Measurements on unstrained InGaZnO4 (phase not stated) find an electronic permittivity of 3.6. Within PBEsol, IGZO (R3m, no. 160) (+2.4% biaxial strain in (0001), no Poisson relaxation) (remark: doubtful) is found to have an average high-frequency dielectric constant of 4.824 and a mean long-wavelength refractive index of 2.196.

Within SevenNet-0 (machine-learned potential), KVOS (Pmm2) (remark: doubtful: it relaxed to a cell whose proportions differ from the given one's by over 8%) is found to have a volume per atom of 22.0 Å3/atom.

Within SCAN, MgZnHfSnO6 (R3, no. 146) (+1.2% uniaxial deformation along [0001]) is found to have a strain energy E_s of 0.990 meV/atom and an applied uniaxial stress (σ > 0 for tension) of 2.611 GPa.

In experiments on Sr2NiWO6 (I4/m), the ordered moment is 1.9 μB (for Ni, give or take 0.2, at 1.5 K, by neutron diffraction, on a powder). Within LDA, Sr2NiWO6 (I4/m) is found to have a highest spin magnetic moment among all atomic sites of 1.515 μ_B.